Simulation summary

Compound, Symmetry, Case, Theory, Result, expt.
CuIn5Te8(100) slab, P-4, -, r2SCAN+rVV10, surface formation energy 0.51 J/m^2, -
Y5AuTe4, I4/m, (001) surface, r2SCAN+rVV10, vacuum work function 3.24 eV, -
8H-zinc sulfide, -, -, r2SCAN, density 4.13 g/cm³; signed distance to the hull of all other phases (positive above) -600 meV atom⁻¹; atomisation energy per atom 3.18 eV atom⁻¹, "ZnS (phase not stated): density 4.08 g/cm³, cohesive energy 3.16 eV per atom"
KTbTe4, P4/nbm, -, r2SCAN, mean atomic volume 34.5 Å³ per atom, -
Tl12Sb, Im-3, -, r2SCAN, total magnetic moment per atom 0.00 μB/atom, -
Ti2WPd, Fm-3m, (331) surface, r2SCAN, vacuum work function 4.18 eV, -
matlockite-type strontium fluorobromide, P4/nmm, -, r2SCAN, B0 42 GPa, bulk modulus 52 GPa
W2OsB2, Pnnm, -, r2SCAN, modulus of rigidity 170 GPa; Young's modulus 442 GPa, -